{"compound": "Fe₂Te₃", "space_group": "P3̄1c, trigonal", "method": "PET-OMat-S (machine-learned potential)", "remark": "without LO-TO splitting", "highest zone-center phonon [cm⁻¹]": 236}
{"compound": "MoW", "space_group": "R3̄m, rhombohedral", "method": "PBE", "density of states within about 0.2 eV of the Fermi level [states/eV per atom]": 0.798, "mean Fermi velocity [10⁵ m/s]": 6.595, "energy relative to the Cmmm structure [meV/atom]": 393.3}
{"compound": "PbSe₂Zn", "space_group": "R3̄m, rhombohedral", "system": "-1.2% (0001) biaxial strain", "method": "PBEsol", "volume [Å³ per atom]": 22.7}
{"compound": "AuZn", "space_group": "Fd3̄m, cubic", "method": "PET-OMat-S (machine-learned potential)", "volume [Å³ per atom]": 16.5, "measured": "AuZn (Pm-3m): volume = 15.48 Å³/atom (diffraction)"}
{"compound": "gamma′-Co₄N", "method": "PBEsol", "density of states at the Fermi level [states/eV per atom]": 1.482, "spin polarisation near the Fermi level [%]": -81.98, "shear modulus (Hill average) [GPa]": 113.3, "Young's modulus (Hill average) [GPa]": 295.8, "elastic constant C11 [GPa]": 462.9, "elastic constant C12 [GPa]": 149.0}
{"compound": "AgBiLi₂", "space_group": "Fm3̄m, cubic", "method": "PBEsol", "bulk modulus [GPa]": 46}
{"compound": "cubic NZr", "system": "10 GPa", "method": "PBE", "density of states within about 0.2 eV of the Fermi level [states/eV per atom]": 0.325, "mean Fermi velocity [10⁵ m/s]": 10.34}
{"compound": "MgO₄Zn₃", "space_group": "I4̄2m, tetragonal", "system": "+1.5% (001) biaxial strain", "method": "PBE", "volume [Å³ per atom]": 12.4}
{"compound": "ZrSnSe3Te", "system": "sheet, +3% biaxial strain in its plane", "method": "PBEsol", "calculated band gap [eV]": 0.00}
{"compound": "AlBNP", "space_group": "P6̄m2, hexagonal", "system": "in the GaBNP lattice", "method": "optB86b-vdW", "calculated band gap [eV]": 0.86}
{"compound": "Zr2IrAuSn2", "space_group": "R3m", "method": "HSE06@PBE", "calculated smallest direct gap [eV]": 1.943}
{"compound": "BaZnOS", "space_group": "Cmcm", "method": "r2SCAN", "formation energy [eV per atom]": -2.06}
{"compound": "Ge₂Pb₂Se₃Te", "space_group": "Pm, monoclinic", "method": "GLLB-SC", "electron effective mass [electron masses]": 0.31}
{"compound": "zinc-blende NTi", "method": "SevenNet-0 (machine-learned potential)", "remark": "without LO-TO splitting", "highest zone-center phonon [cm⁻¹]": 415}
{"compound": "AuCo4In3", "space_group": "P-6m2", "system": "at 7.5 GPa", "method": "PBEsol", "change in volume [%]": -6.250}
{"compound": "K₂Se", "space_group": "P6₃/mmc, hexagonal", "system": "0.5 GPa", "method": "PW91", "calculated band gap [eV]": 1.68}
{"compound": "Ga2Al5", "space_group": "C2/m", "method": "LDA", "mean distance from the Ga site to its 10 nearest neighbours [Å]": 2.828}
{"compound": "HfNiPZr", "space_group": "Pm, monoclinic", "method": "PBEsol", "density of states within about 0.2 eV of the Fermi level [states/eV per atom]": 0.678}
{"compound": "MgZnO2", "space_group": "Pmn21", "system": "at 5 GPa", "method": "PBEsol", "lattice constant a [Å]": 3.238, "lattice constant b [Å]": 5.544, "lattice constant c [Å]": 5.103, "density [g/cm³]": 4.412, "mean distance to the nearest neighbour [Å]": 1.946, "shortest distance from Zn to its first shell of neighbours [Å]": 1.952}
{"compound": "LiNbO3", "space_group": "R-3", "system": "on the lattice of LiAsO3", "method": "PBEsol", "remark": "doubtful", "hole mass (harmonic mean over directions) [m_e]": 1.817}
{"compound": "NiSi2", "space_group": "Fm-3m", "method": "PBE", "bulk modulus [GPa]": 139}
{"compound": "Al₂CoNi₂Ta", "space_group": "Amm2, orthorhombic", "method": "MACE-MPA-0 (machine-learned potential)", "remark": "doubtful: it relaxed to a cell whose proportions differ from the given one's by over 8%; without LO-TO splitting", "highest zone-center phonon [cm⁻¹]": 312}
{"compound": "B2 AlCo", "space_group": "Pm3̄m, cubic", "method": "r2SCAN", "density of states within about 0.2 eV of the Fermi level [states/eV per atom]": 0.346, "shear modulus (Hill average) [GPa]": 134.2, "Young's modulus (Hill average) [GPa]": 328.9, "elastic constant C11 [GPa]": 333.2, "elastic constant C12 [GPa]": 133.3, "elastic constant C44 [GPa]": 163.4, "measured": "Young's modulus = 294 GPa (B2)"}
{"compound": "InMnVO6", "space_group": "P42nm", "method": "r2SCAN", "magnetic moment [μB per atom]": 0.33}
{"compound": "CdO₆Zn₅", "space_group": "P3m1, trigonal", "system": "8 GPa", "method": "PBE", "change in volume [%]": -5.709}
{"compound": "N₂OTiZr₂", "space_group": "I4/mmm, tetragonal", "method": "vdW-DF2", "density of states within about 0.2 eV of the Fermi level [states/eV per atom]": 0.521}
{"compound": "Ga4SnSiO10", "space_group": "Amm2", "method": "SevenNet-0+D3(BJ) (machine-learned potential)", "bulk modulus [GPa]": 182}
{"compound": "Mg₆S₇Zn", "space_group": "R3̄m, rhombohedral", "method": "PBEsol", "electron effective mass [electron masses]": 0.40}
{"compound": "AgAsO₃", "space_group": "R3m, rhombohedral", "method": "PBE", "remark": "doubtful: it relaxed to a cell whose proportions differ from the given one's by over 8%; without LO-TO splitting", "highest zone-center phonon [cm⁻¹]": 828}
{"compound": "Ge₂HfSi₂Ti₃", "space_group": "Pm, monoclinic", "system": "-1.5% (001) biaxial strain", "method": "PBE", "density of states within about 0.2 eV of the Fermi level [states/eV per atom]": 0.328}
{"compound": "BiGaIn₂Sb₂", "space_group": "Cm, monoclinic", "method": "PBE", "volume [Å³ per atom]": 35.4}
{"compound": "Al₂SSe", "space_group": "P6̄m2, hexagonal", "method": "PBE+D3(BJ)", "electron effective mass [electron masses]": 0.50}